Calculated properties

When TlF [F4̄3m] is calculated with revPBE, the mean electron effective mass is 0.58 m_e.

We ran MACE-MPA-0 (machine-learned potential) on Ru₂NbTi [Pmma] and found that its formation energy is -0.48 eV/atom.

We ran PBE on TaNbW2 [C2/m] (C2/m order with 44% unlike pairs) and found that its density of states within about 0.4 eV of the Fermi level is 0.720 states/eV per atom and its energy relative to the P2/m order is -1.983 meV/atom.

We ran LDA on AlInP₂ [R3m] (constrained to the GaAlP₂ lattice) and found that its theoretical smallest direct gap is 1.942 eV. Experiment gives In0.5Al0.5P (zincblende random alloy, F-43m) a smallest direct gap of 2.6 eV (film, low-temperature optical absorption).

We ran PBEsol on Rh [Fm-3m] and found that its volume is 13.5 Å³/atom. Measurements on Rh (Fm-3m) find a volume of 13.75 Å³/atom (diffraction).

When Ru₆LiP₄ [P6̄m2] is calculated with PBE, the formation energy is -0.54 eV/atom.

We ran PBE on Ni₃CoSi₈ [Pm3̄m] and found that its formation energy is -0.41 eV/atom.

We ran rigid-ion Morse (force field) on SnSi₃O₈ [R3m] (remark: without LO-TO splitting) and found that its highest zone-center phonon frequency is 1134 cm-1.